DFT results

compound; symmetry; case; method; remark; result; observed
kesterite-type copper zinc tin sulfide; -; -3% [001] uniaxial strain; vdW-DF-cx; -; "E_strain 2.586 meV per atom; axial stress under uniaxial loading (tensile positive) -1.288 GPa"; -
Cd4HgSSe4; R3m; +0.8% biaxial strain in the (0001) plane; DFT-HSE06; -; "calculated Eg (direct) 0.947 eV; E_strain 1.017 meV per atom; mean in-plane normal stress in the tension-positive convention 0.715 GPa"; -
cubic lithium bismuthide; -; -; DFT-PBEsol; doubtful; "Tr(κL)/3 at room temperature 2.643 W/m·K; direction-averaged lattice contribution to the thermal conductivity at room temperature with every element isotopically pure 2.656 W/m·K"; -
ordered Sn₀.₄Si₀.₂Ge₀.₄; R3m, No. 160; at p = 6 GPa; DFT-PBEsol; -; lowest zone-centre optic mode frequency (negative when imaginary) 19.41 cm^-1; -
SrBaPI; R3m, No. 160; -; DFT-r2SCAN; -; calculated band-gap energy 1.8 eV; -
intermetallic LaGdY₂Bi₂; C2/m, No. 12; -; HISS; -; "density of states within about 0.4 eV of the Fermi energy 0.569 states/eV per atom; degree of spin polarisation around EF 8.48 %; maximum site-projected spin moment 7.721 μ_B; E_mix (ref. LaYBi and GdYBi, both I4/mmm) 18.25 meV per atom"; -
wolframite-type magnesium molybdate; P2/c, No. 13; -; DFT-r2SCAN; -; volume per atom 11 Å³ per atom; MgMoO4 (C2/m): volume 13.23 Å³/atom (293 K, diffraction)
PbCa₂SrTe₃Se; Pm, No. 6; -; DFT-r2SCAN; -; εs 22; -
intermetallic CaCu; Pm3̄m, No. 221; -; DFT-PBEsol; -; volume per atom 21 Å³ per atom; -
intermetallic TaAl₂; Pmmn, No. 59; -; HISS; -; density of states within about 0.2 eV of the Fermi energy 0.384 states/eV per atom; -
ordered Ba₀.₇₅Ca₀.₂₅; P6̄m2, No. 187; -; SevenNet-0 (machine-learned potential); -; E_form 0.0 eV per atom; -
CsRb₂Mg₃H₉ (cesium rubidium magnesium hydride); R3m, No. 160; -; PET-OMAD-S+D3(BJ) (machine-learned potential); -; "transverse sound velocity vt of the polycrystalline aggregate 2.686 km/s; Debye temperature ΘD from the average sound velocity 363.1 K"; -
CsBrI2; R-3m; -; DFT-r2SCAN; -; "lowest zone-centre optic mode frequency (negative when imaginary) 42.07 cm^-1; ⟨ε∞⟩ 4.135; long-wavelength index of refraction (isotropic average) 2.034"; -
LiScS₂ (lithium scandium sulfide); P3̄m1, No. 164; -; rSCAN; -; calculated band-gap energy 1.7 eV; -
indium(III) arsenate; Cmcm, No. 63; -; WC; -; bulk modulus B0 66 GPa; -
ordered Sc₀.₅In₀.₅N; R3m, No. 160; uniaxial strain ∥ [0001]: +1.5%, transverse dimensions constant; DFT-PBEsol; -; calculated band-gap energy 1.2 eV; -
Rb₂CdF₄ (rubidium cadmium fluoride); I4/mmm, No. 139; -; vdW-DF2; -; E_form -2.9 eV per atom; -
intermetallic MnFe₂Pd₃; P4/mmm, No. 123; using the MnFe₂Co₃ cell parameters; LDA (VWN); -; total magnetic moment per atom 1.6 Bohr magnetons per atom; -
intermetallic Sc₂ZnIn; Fm3̄m, No. 225; -; BEEF-vdW; -; "density of states within about 0.2 eV of the Fermi energy 0.831 states/eV per atom; mean Fermi speed 2.571 10⁵ m/s"; -
nickel germanide; P4/nmm, No. 129; -1.5% (110) biaxial strain; DFT-PBEsol; without LO-TO splitting; maximum zone-center phonon frequency (no LO-TO splitting) 308 cm^-1; -
CaGe (calcium germanide); Cmcm, No. 63; +1.5% (001) biaxial strain; DFT-r2SCAN; doubtful; mean Fermi speed 3.887 10⁵ m/s; -
Rb₂CsNbO₄ (rubidium cesium niobium oxide); I4̄2m, No. 121; -; SG4; -; "lowest zone-centre optic mode frequency (negative when imaginary) 48.16 cm^-1; ⟨ε∞⟩ 2.712; long-wavelength index of refraction (isotropic average) 1.647; birefringence Δn (ne − no) -0.034"; -
Sc₄CdP₄S; R3m, No. 160; -; DFT-PBEsol; without LO-TO splitting; maximum zone-center phonon frequency (no LO-TO splitting) 391 cm^-1; -
intermetallic YCoAl₅; P4/mmm, No. 123; -; DFT-PBEsol; -; bulk modulus B0 100 GPa; -